Computed values

crystal	space group	case	experiment	theory	remark	result
Ru2Ge3	P-4c2	-	-	HSE06	-	formation enthalpy -0.49 eV per atom
monoclinic Ba2V4Te3O18	C2/c, No. 15	-	-	rev-vdW-DF2	-	unit-cell edge length a 19.985 Å; unit cell dimension b 5.576 Å; lattice constant c 14.763 Å; β angle 98.98 degrees
hexagonal rhenium diboride	P6_3/mmc, No. 194	-	a = 2.9, c = 7.478 Å (hexagonal, powder)	vdW-DF2	-	unit-cell edge length a 2.957 Å; lattice constant c 7.599 Å
fluorite-type strontium fluoride	-	-	static permittivity 6.5 (fluorite, 298 K)	r2SCAN0	-	static dielectric constant κ 6.3
orthorhombic manganese orthosilicate (Mn2SiO4)	Pnma, No. 62	-	-	optB86b-vdW	-	elastic stiffness c33 237 GPa; elastic stiffness c44 41.2 GPa; elastic stiffness c66 32.6 GPa
pyrochlore Sn2Ta2O7	-	-	-	HSE06	-	calculated band gap 2.31 eV
orthorhombic Sb2Se3	Pnma	-	highest zone-centre phonon 213.3 cm⁻¹ (orthorhombic Pbnm, single crystal, Raman spectroscopy)	r2SCAN+D3	without LO-TO splitting	top zone-centre optical mode 232 cm^-1
rock-salt samarium monotelluride	Fm-3m, No. 225	4f in valence	-	PBE0	-	volume 36.7 Å³ per atom
Ni2HfGa	Fm-3m	-	volume 13.81 Å³/atom (diffraction)	PBE+D3	-	volume 13.7 Å³ per atom
iridarsenite (iridium diarsenide)	-	with r2SCAN cell and atomic positions	optical gap 1.0 eV (arsenopyrite type, powder, 298 K, approximate value, diffuse reflectance)	an optimally tuned hybrid with spin-orbit coupling	-	calculated band gap 1.14 eV
triclinic Hg7InS6Cl5	P-1, No. 2	-	-	PBE+D3	-	unit-cell edge length a 7.443 Å; unit cell dimension b 10.457 Å; lattice constant c 13.827 Å; unit-cell parameter α 109.13 degrees; β angle 105.24 degrees; γ 93.56 degrees
EuTiO3	Pm-3m	-	a = 3.897 Å (perovskite, cubic or pseudocubic cell)	r2SCAN0	-	unit-cell edge length a 3.881 Å
rhombohedral AgBiP2Se6	R-3, No. 148	-	-	LAK	-	formation enthalpy -0.23 eV per atom
α-MnAs	P63/mmc	-	saturation moment per atom 1.7 μB (NiAs type, 0 K)	r2SCAN+rVV10	-	magnetization M 1.81 Bohr magnetons per atom
cubic La2O3	Ia-3	-	volume 18.62 Å³/atom (diffraction)	B3LYP	-	volume 18.8 Å³ per atom
cubic Cd2Re2O7	Fd-3m, No. 227	-	-	HSE06	-	m_spin(Re) 0.97 μB
tetragonal tungsten disilicide	-	-	C33 552.3 GPa, C44 211.6 GPa, C66 217.5 GPa	SCAN	-	elastic stiffness c33 578 GPa; elastic stiffness c44 204 GPa; elastic stiffness c66 202 GPa
FeB-type lanthanum monosilicide	Pnma, No. 62	-	volume 25.16 Å³/atom (diffraction)	r2SCAN+D3	-	volume 25.5 Å³ per atom
triclinic zinc molybdate (ZnMoO4)	P-1, No. 2	-	formation enthalpy -1139.7 kJ/mol, or -1.9687 eV/atom	r2SCAN+D4	-	formation enthalpy -2.00 eV per atom
B2 rhodium aluminide	-	-	formation enthalpy -212.7 kJ/mol (powder, direct synthesis calorimetry)	BLYP	-	formation enthalpy -1.07 eV per atom
monoclinic NaCeP2Se6	P2_1/c, No. 14	-	-	revPBE+D3	-	formation enthalpy -0.75 eV per atom
C15 LaRu2	Fd-3m	-	a = 7.704 Å (powder, 293 K, X-ray diffraction)	r2SCANh	-	unit-cell edge length a 7.716 Å
zinc-blende boron arsenide	-	-	highest zone-centre phonon 698 cm⁻¹ (zinc blende, single crystal, 294 K, Raman spectroscopy)	optB88-vdW	without LO-TO splitting	top zone-centre optical mode 674 cm^-1
cubic ytterbium hexaboride (YbB6)	Pm-3m, No. 221	-	band gap 0.3 eV (approximate, between B 2p valence and Yb 5d conduction states)	AM05	-	calculated band gap 0.00 eV
rhombohedral chromium(III) fluoride (CrF3)	R-3c, No. 167	-	formation enthalpy -1159 kJ/mol (298 K)	PBE	-	formation enthalpy -2.65 eV per atom
monoclinic CsLaP4O12	P2_1, No. 4	-	-	r2SCAN0	-	unit-cell edge length a 7.240 Å; unit cell dimension b 9.299 Å; lattice constant c 8.856 Å; β angle 99.34 degrees
orthorhombic EuBiW2O9	Pnma, No. 62	-	-	r2SCAN0	-	m_spin(Eu) 5.90 μB
monoclinic Ba3Sr2Ti5O15	C2/m, No. 12	with r2SCAN cell and atomic positions	Ba0.6Sr0.4TiO3 (alloy, Pm-3m): smallest direct gap 3.55 eV (film, optical transmission)	LC-ωPBE	-	calculated lowest direct bandgap 8.53 eV
ErPO4	I41/amd	-	a = 6.863, c = 6.007 Å (zircon)	PBE	-	unit-cell edge length a 6.918 Å; lattice constant c 6.013 Å
kagome Fe3Sn2	R-3m, No. 166	-	net moment 1.26 μB/atom (roughly, at 5 K, by magnetometry, on a single crystal)	vdW-DF-cx	-	magnetization M 1.21 Bohr magnetons per atom
monoclinic Na2In2GeSe6	Cc, No. 9	using the r2SCAN-rVV10 relaxed structure	band gap 2.47 eV (monoclinic)	mTASK	-	calculated band gap 2.69 eV
rutile-type manganese(II) fluoride	-	-	electronic permittivity 2.25 (rutile, single crystal, along c, infrared reflectivity)	BLYP	-	ε_inf 2.85